Simulation summary

PBEsol+D3(BJ) gives LuZnPO (R-3m) a theoretical Eg^dir of 0.935 eV. B3PW91 predicts that ordered CaS₀.₅Se₀.₅ (P4/mmm) has a theoretical Eg^dir of 3.602 eV. HISS gives PtSBr2 (P21/m) (-2% biaxial strain in the (100) plane) a theoretical Eg^dir of 2.685 eV. LDA predicts that Cd4SSe3 (Cm) has a theoretical Eg^dir of 0.438 eV. DD-RSH-CAM predicts that HgTlAlSeTe₃ (P1) has a theoretical Eg^dir of 1.246 eV. HSE06 predicts that InAl₂Bi₃ (Imm2) (at the lattice parameters of InAl₂Sb₃) has a theoretical Eg^dir of 0.271 eV. RS-DDH+SOC gives CdZn2S2Te (Imm2) a theoretical Eg^dir of 1.577 eV. HSE06 gives KNaTl2I4 (P2/m) (+3% uniaxial strain along [100]) a theoretical Eg^dir of 3.530 eV. TM predicts that BeMgZn₂Te₄ (P4̄2m) has a theoretical Eg^dir of 1.964 eV. HSE06 predicts that Hg₂Cd₄S₃Se₃ (P3m1) has a theoretical Eg^dir of 0.956 eV. RS-DDH gives ScInAlN3 (P3m1) (-1% biaxial strain in the (0001) plane) a theoretical Eg^dir of 3.223 eV. PBE0 gives BN (Fmm2) (at a pressure of 1 GPa) a theoretical Eg^dir of 6.661 eV. In the lab, BN (hexagonal (layered), P63/mmc) shows a smallest direct gap of 6.42 eV (film, 300 K, photocurrent excitation spectroscopy). HISS predicts that CsScS₂ (P6₃/mmc) (-1.5% [11̄00] uniaxial strain) has a theoretical Eg^dir of 3.982 eV, an E_strain of 1.483 meV/atom and a uniaxial stress (+ tensile, − compressive) of -1.238 GPa. HSE06+D3 predicts that TiSe₂Cl₂ (P1̄) has a theoretical Eg^dir of 1.897 eV. LDA gives half-Heusler TiPtGe (F-43m) (+3% biaxial strain in the (110) plane) a theoretical Eg^dir of 1.302 eV. RS-DDH gives CsAuCdSe₂ (Cmme) a theoretical Eg^dir of 3.484 eV. r²SCAN0 predicts that VAsP (C2/m) (remark: doubtful) has a theoretical Eg^dir of 0.772 eV. GW (G0W0@r²SCAN) gives GaBP2 (P-4m2) (at 4 GPa) a theoretical Eg^dir of 1.543 eV. PBE0+SOC gives Cu2CaSnSSe3 (Cm) a theoretical Eg^dir of 2.243 eV. HSE06 predicts that Pb₃ZnS₂Se₂ (R3m) has a theoretical Eg^dir of 0.780 eV. DSH gives AuInTe₂ (P1) (biaxial ε∥ = +0.8%, (001) plane) a theoretical Eg^dir of 1.639 eV. DD-PBE0 predicts that ordered Cd₀.₅Zn₀.₅S (P3m1) (biaxial ε∥ = +1%, (0001) plane) has a theoretical Eg^dir of 2.520 eV. r²SCANh gives ScMoN₃ (Pmc2₁) a theoretical Eg^dir of 2.375 eV. HSE06 gives ordered Cs₀.₄Li₀.₆I (C2/m) (at a pressure of 2 GPa) a theoretical Eg^dir of 5.276 eV.